| Formula | Space group | Case | expt. | Method | Result |
|---|---|---|---|---|---|
| low-temperature Ni3Sn2 | - | +2% isotropic strain within the (001) plane | Ni3Sn2 (Pnma): a = 7.121, b = 5.193, c = 8.145 Å (powder XRD, on the paper's own axes) | DFT (PBEsol) | unit-cell parameter a 7.201 Å; b-axis lattice constant 5.250 Å; c 7.932 Å; ρ_calc 9.159 g/cc; mean nearest-neighbour distance 2.523 Å; smallest first-neighbour distance of nickel 2.480 Å |
| Ta2NbN3 | Imm2 | under uniaxial strain of -2.25% in the [010] direction | - | DFT (PBEsol) | DOS within ~0.4 eV of EF 0.096 states/eV per atom; strain-induced change in total energy 14.02 meV atom⁻¹; applied uniaxial stress (σ > 0 for tension) -18.70 GPa |
| K4PbI6 | Pbam | under uniaxial strain of +1% in the [001] direction | - | HSE06@PBE | computed minimum vertical band gap 3.846 eV |
| Ru3Fe2Ge2Si | Pbam | - | - | DFT (PBE) | heat of formation -0.17 eV/atom |